With PBE, we obtain for NiCo2Ru2Si10 (space group R3m) (-0.75% uniaxial strain along [0001]) a lattice constant a of 3.816 Å, a lattice constant c of 49.17 Å, a density of 5.300 g/cm³, a mean distance to the nearest neighbour of 2.346 Å, a shortest distance from Ni to its first shell of neighbours of 2.338 Å and a longest distance from Ni to its first shell of neighbours of 2.361 Å.
Calculations on Ga4As3N (space group P-43m) with GFN1-xTB (tight binding) yield a volume of 20.9 Å³/atom.
With r2SCAN, we obtain for B2 sodium iodide a volume of 32.9 Å³/atom. In experiments on NaI (Fm-3m), the volume is 33.90 Å³/atom (diffraction).
With PBE, we obtain for SnGeHf2O8 (space group Cmm2) (at 4 GPa) a volume of 11.8 Å³/atom.
Calculations on MoW3Se8 (space group Pmm2) (-1% biaxial strain in the (010) plane) with CHGNet 0.3.0+D3(BJ) (machine-learned potential) yield a volume of 19.8 Å³/atom.
With LDA, we obtain for zinc-blende gallium(III) phosphide a Poisson's ratio (Hill average) of 0.241, a Vickers hardness (empirical estimate) of 8.515 GPa, a longitudinal speed of sound in a polycrystal of 6.239 km/s, a transverse speed of sound in a polycrystal of 3.647 km/s and an elastic Debye temperature of 445.7 K. When GaP (F-43m) is measured, the Poisson's ratio is 0.31 (single crystal), the Knoop hardness is 945 kgf/mm² (sphalerite, 25 g load), the longitudinal speed of sound is 6.32 km/s (298 K), the transverse speed of sound is 3.75 km/s and the Debye temperature is 435 K.
With GFN1-xTB (tight binding), we obtain for Sn3SiGe4 (space group P-43m) (-1.2% biaxial strain in the (001) plane) a volume of 26.4 Å³/atom.
Calculations on a 2D form of BiAsS3 with PBEsol yield an ionization energy of 5.83 eV.
With PBE, we obtain for Zn2MgO3 (space group P3m1) (at 8 GPa) a volume of 11.6 Å³/atom.
Calculations on VAlO3 (space group Pm-3m) with PBEsol (remark: without LO-TO splitting) yield a highest zone-center phonon frequency of 905 cm-1.
With PET-OMAD-S (machine-learned potential), we obtain for Bi2Sn4Cu5Au (space group Cm) (-0.75% biaxial strain in the (001) plane) an energy relative to the unstrained cell of 0.929 meV/atom and a mean in-plane stress, positive in tension of -1.006 GPa.
Calculations on Ga2TeSe (space group P-3m1) with GW (G₀W₀@PBE) yield a computed band gap of 0.98 eV. When GaTe0.5Se0.5 (alloy, monoclinic, C2/m) is measured, the band gap is 1.8 eV (nanostructure, photoluminescence).
With PBEsol, we obtain for FeLi2P2S6 (space group P312) a formation energy of -0.61 eV/atom.
With PBEsol, we obtain for InGaZnO4 (space group R3m) (+2.4% biaxial strain in the (0001) plane) (remark: doubtful) a mean electronic relative permittivity of 4.692 and a long-wavelength refractive index (mean over directions) of 2.166. In experiments on unstrained InGaZnO4 (phase not stated), the electronic permittivity is 3.6.
Calculations on TiNb5N6 (space group P-6m2) with optB88-vdW yield a density of states within about 0.4 eV of the Fermi level of 0.278 states/eV per atom.
Calculations on delafossite AlAuO2 (space group R-3m) with PBE yield a volume of 11.3 Å³/atom.
With PET-OMAD-S (machine-learned potential), we obtain for GePb3C3Sn (space group R3m) a lowest optical phonon at the zone centre (negative if imaginary) of 16.86 cm⁻¹.
Calculations on Ga2InP3 (space group P3m1) (+1.5% biaxial strain in the (0001) plane) with HSE06@PBE yield a computed smallest direct gap of 1.695 eV.
With SCAN, we obtain for Mo2W2Te5SSe2 (space group Cm) a hole mass (harmonic mean over directions) of 1.478 m_e.
Calculations on CSi5N8 (space group I-4) (-1.5% uniaxial strain along [001]) with GFN1-xTB (tight binding) yield a hole mass (harmonic mean over directions) of 2.377 m_e, an energy relative to the unstrained cell of 1.571 meV/atom and a uniaxial stress, positive in tension of -3.579 GPa.
Calculations on CoMn4Li7O12 (space group C2) (+2% biaxial strain in the (001) plane, other dimensions held) with PBEsol (remark: not the ground state) yield a largest spin moment on one atom of 3.510 μB, an energy relative to the unstrained cell of 6.337 meV/atom and a mean in-plane stress, positive in tension of 6.484 GPa.
With PET-MAD-S 1.6 (machine-learned potential), we obtain for alpha-rhombohedral boron (+1.5% uniaxial strain along [1-100]) a volume of 7.2 Å³/atom. When unstrained B (R-3m) is measured, the volume is 7.32 Å³/atom (diffraction).
Calculations on InB3N4 (space group Imm2) (at 3 GPa) with LDA yield a density of states within about 0.2 eV of the Fermi level of 0.087 states/eV per atom.
With r2SCAN, we obtain for Sc2O3 (scandia) (space group Ia-3) (on the lattice of In2O3) a mean electron effective mass of 1.37 m_e.